Simulation summary

formula & symmetry & case & method & remark & result & experiment \\
\hline
tetragonal Ga$_2$In & I4/mmm, #139 & - & HSE06 & doubtful: the k-mesh, or the interpolation on it, may be too coarse & DOS within ~0.2 eV of E$_F$ 0.310 states/eV per atom; average Fermi velocity 13.26 10⁵ m/s & - \\
M-Nb2O5 & I4/mmm & -1% uniaxial strain along [110] & HSE06 & - & mean transverse strain ε$_{trans}$ 0.202 % & - \\
trigonal Cd$_2$PbS$_3$ & P3m1, #156 & - & PBEsol & - & atomic volume 28 Å3/atom & - \\
hexagonal La2O3 & P-3m1 & -2% biaxial strain in the (11-20) plane & PET-OMat-S (machine-learned potential) & - & E$_{strained}$ − E$_{unstrained}$ 5.831 meV per atom; mean in-plane stress σ$_∥$ (positive = tensile) -2.870 GPa & - \\
tetragonal RuLuBa$_2$O$_6$ & P4/mmm, #123 & - & PBEsol+DMFT & - & largest paramagnetic-state d-shell local moment at long times 2.297 μB; largest instantaneous d-shell magnetic moment 2.636 μB & - \\
orthorhombic Cu$_2$ZnGeSe$_4$ (CZGSe) & Aem2, #39 & - & PBEsol & - & ΔH$_f$ -0.3 eV/atom & - \\
rhombohedral CrMn$_2$ZnO$_6$ & R3, #146 & +1.5% isotropic strain within the (0001) plane & SOGGA11 & doubtful: the average over energy may be far from the value at the Fermi level itself, and can even change the other way & DOS within ~0.2 eV of E$_F$ 0.283 states/eV per atom; spin polarization near the Fermi level 88.05 % & - \\
tetragonal Al$_5$Rh$_3$Pt$_2$ & P4/mmm, #123 & - & mBEEF & - & DOS within ~0.2 eV of E$_F$ 0.394 states/eV per atom & - \\
trigonal PtMn$_2$ & P$\bar{3}$m1, #164 & at a pressure of 20 GPa & LDA & - & DOS within ~0.2 eV of E$_F$ 1.401 states/eV per atom; spin polarization near the Fermi level 12.16 %; maximum site-projected spin moment 2.943 μB & - \\
hexagonal Ti$_2$Sb & P6$_3$/mmc, #194 & - & HSE06 & - & bulk modulus K 128 GPa & - \\
rhombohedral Co$_9$WTa$_2$ & R3m, #160 & +1.5% (10$\bar{1}$0) biaxial strain, out-of-plane dimension fixed & EAM (force field) & - & E$_{strained}$ − E$_{unstrained}$ 7.375 meV per atom; mean in-plane stress σ$_∥$ (positive = tensile) 6.203 GPa & - \\
trigonal IrLi$_2$AgH$_6$ & P$\bar{3}$m1, #164 & - & SevenNet-0 (machine-learned potential) & - & c$_{44}$ 5.24 GPa; isotropic Poisson ratio (VRH) 0.331 & - \\
rhombohedral SrTiF$_6$ (strontium fluorotitanate) & R$\bar{3}$m, #166 & - & vdW-DF2 & - & ΔH$_f$ -3.9 eV/atom & - \\
rhombohedral Al$_2$Co$_5$Mo & R$\bar{3}$m, #166 & - & PBEsol & doubtful & atomic volume 12 Å3/atom & - \\
monoclinic Cu$_4$AgRu$_3$ & P2/m, #10 & - & PET-OMat-S (machine-learned potential) & - & G$_{Hill}$ 68.83 GPa; modulus of elasticity (Hill average) 182.6 GPa; isotropic Poisson ratio (VRH) 0.327; speed of sound (longitudinal, polycrystalline) 5.104 km/s; transverse acoustic velocity v$_T$ in polycrystalline form 2.590 km/s; Θ$_D$ (elastic) 363.3 K & - \\
tetragonal Ti$_5$Te$_4$ & I4/m, #87 & - & r2SCAN & - & atomic volume 22 Å3/atom & volume 21.65 Å³/atom (diffraction) \\
trigonal Mo$_3$TiS$_2$Se$_4$Te$_2$ & P3m1, #156 & - & SOGGA & - & theoretical E$_g$ 0.0 eV & - \\
HfMoSi & Pnma & - & SCAN & doubtful: it includes the strain energy of another functional's geometry & ΔH$_f$ -0.7 eV/atom & - \\
triclinic Ga$_2$Ta$_2$O$_2$BrCl$_7$ & P1, #1 & - & LDA & - & theoretical min. direct gap 1.583 eV & - \\
rhombohedral ZnAu$_2$IrSc$_4$ & R$\bar{3}$m, #166 & - & PET-OMAD-S (machine-learned potential) & - & c$_{44}$ 30.65 GPa; isotropic Poisson ratio (VRH) 0.336; speed of sound (longitudinal, polycrystalline) 4.157 km/s; transverse acoustic velocity v$_T$ in polycrystalline form 2.066 km/s; Θ$_D$ (elastic) 263.5 K & - \\
monoclinic Mn$_2$Pb$_2$STe$_3$ & C2/m, #12 & - & PBEsol+DMFT & not the ground state & largest paramagnetic-state d-shell local moment at long times 4.838 μB; largest instantaneous d-shell magnetic moment 4.855 μB & - \\
orthorhombic CO (carbon monoxide) & Pnma, #62 & - & HSE06+D3 & - & theoretical min. direct gap 7.747 eV & - \\
MgZn2O3 & P-3m1 & +1.6% biaxial strain in the (0001) plane & DD-r2SCANH & - & theoretical min. direct gap 4.091 eV & MgZn2O3 (alloy, P63mc): band gap 3.99 eV (film, optical transmission) \\
Ag2CoAu9 & C2/m & - & EAM (force field) & - & lowest Γ-point phonon frequency excluding acoustic modes (imaginary reported as negative) 46.58 1/cm & - \\
NiCo2Ge2 & P4/mbm & at 5 GPa & SG4 & - & atomic volume 12 Å3/atom & - \\
rhombohedral NbMn$_2$CuO$_6$ & R3, #146 & - & HSE12 & - & hole effective mass (harmonic mean over directions) 2.887 m_0; G$_{Hill}$ 46.85 GPa; modulus of elasticity (Hill average) 125.4 GPa; maximum site-projected spin moment 4.415 μB; isotropic Poisson ratio (VRH) 0.338; speed of sound (longitudinal, polycrystalline) 5.919 km/s & - \\
tetragonal CuPt$_5$P & P4/mmm, #123 & - & MS1 & - & DOS within ~0.2 eV of E$_F$ 0.757 states/eV per atom & - \\
tetragonal FeMnGe$_2$ & P4/mmm, #123 & -2.25% isotropic strain within the (100) plane & PBEsol & - & atomic volume 12 Å3/atom & - \\
tetragonal InPdSb$_4$ & P4/mmm, #123 & at the lattice parameters of PdAgSb$_4$ & PBEsol & - & DOS within ~0.2 eV of E$_F$ 0.528 states/eV per atom & - \\
tetragonal AlIr$_5$ & P4/mmm, #123 & - & PET-OMat-S (machine-learned potential) & doubtful: the cell is unstable against strain in DFT & c$_{11}$ 164.6 GPa; c$_{12}$ 388.6 GPa; c$_{13}$ 219.4 GPa; c$_{33}$ 402.2 GPa; c$_{44}$ 110.4 GPa & - \\
cubic SnCoTiLi & F$\bar{4}$3m, #216 & - & optPBE-vdW & - & bulk modulus K 118 GPa & - \\
monoclinic Pt$_6$Rh$_2$Mn & C2/m, #12 & at the lattice parameters of MnRh$_2$Ni$_6$ & HSE06 & - & total magnetic moment per atom 0.5 μ_B/atom & - \\